Q: What does HSE give for AcCe$_2$Rb$_3$Te$_6$ (space group C2/m)?
A: The calculated lowest direct bandgap is 2.70 eV.

Task: estimate the HSE result for Co$_3$AgCs$_2$F$_{12}$ (space group C2/m).
Answer: calculated lowest direct bandgap 2.14 eV

Q: What does HSE give for CeLaH$_2$Br$_4$ (space group P$\bar{6}$m2)?
A: The calculated lowest direct bandgap is 4.20 eV.

Q: What does HSE give for USrTlBr$_6$ (space group P$\bar{3}$1c)?
A: The calculated lowest direct bandgap is 3.02 eV.

Q: What does HSE give for ordered Rb$_{0.25}$K$_{0.25}$Na$_{0.5}$I (space group P2/m)?
A: The calculated lowest direct bandgap is 4.78 eV, the calculated band-gap energy (incl. SOC) is 4.43 eV and the calculated lowest direct bandgap including spin-orbit interaction is 4.43 eV.

Q: What does HSE give for double perovskite SmBa$_2$SbO$_6$ (remark: 4f levels left out)?
A: The calculated lowest direct bandgap is 5.71 eV, the calculated band-gap energy (incl. SOC) is 5.70 eV and the calculated lowest direct bandgap including spin-orbit interaction is 5.70 eV.

Task: estimate the HSE result for KAlMo2O8 (space group P-3m1).
Answer: calculated lowest direct bandgap 5.42 eV and calculated band-gap energy (incl. SOC) 5.41 eV

Task: estimate the HSE result for Cu$_2$PbKBr$_6$ (space group P1).
Answer: calculated lowest direct bandgap 0.27 eV

Task: estimate the HSE result for AlFeZnO$_4$ (space group Imma).
Answer: calculated lowest direct bandgap 3.03 eV

Task: estimate the HSE result for Cu$_2$O$_7$Se$_2$ (space group Pba2).
Answer: calculated lowest direct bandgap 1.63 eV and calculated band-gap energy (incl. SOC) 1.63 eV

Task: estimate the HSE result for Sn$_2$Ni$_2$TaSc (space group R3m).
Answer: calculated lowest direct bandgap 1.38 eV, calculated band-gap energy (incl. SOC) 0.51 eV and calculated lowest direct bandgap including spin-orbit interaction 1.35 eV

Q: What does HSE give for tin disulfide (space group R$\bar{3}$m)?
A: The calculated lowest direct bandgap is 2.50 eV, the calculated band-gap energy (incl. SOC) is 2.26 eV and the calculated lowest direct bandgap including spin-orbit interaction is 2.51 eV.
Experiment gives SnS2 (CdI2 type, berndtite, P-3m1) a band gap of 2.2 eV. Experiment gives SnS2 (P-3m1) a smallest direct gap of 2.88 eV (optical measurement).